AlIn3BaTe7 (space group #7) by r2SCAN+rVV10 -> volume 36 Å³/atom
brownmillerite Sr2In2O5 (space group Ima2) by r2SCAN -> volume 16 Å³/atom; vs lab value: volume = 15.46 Å³/atom (diffraction)
AlCuNbSi (space group #47) by r2SCAN -> volume 14 Å³/atom
SrLa23V7BO48 (space group Pm) by HSE06 -> volume 16 Å³/atom
Al4Ga6BeMg4Te20 (space group #5) by r2SCAN -> volume 32 Å³/atom
Ti2P3 (space group P63/mmc) by r2SCAN -> volume 17 Å³/atom
Mo2W2NbAs4 (space group #83) by r2SCAN+rVV10 -> volume 17 Å³/atom
AlCd2CuTe4 (space group #82) by r2SCAN+rVV10 -> volume 31 Å³/atom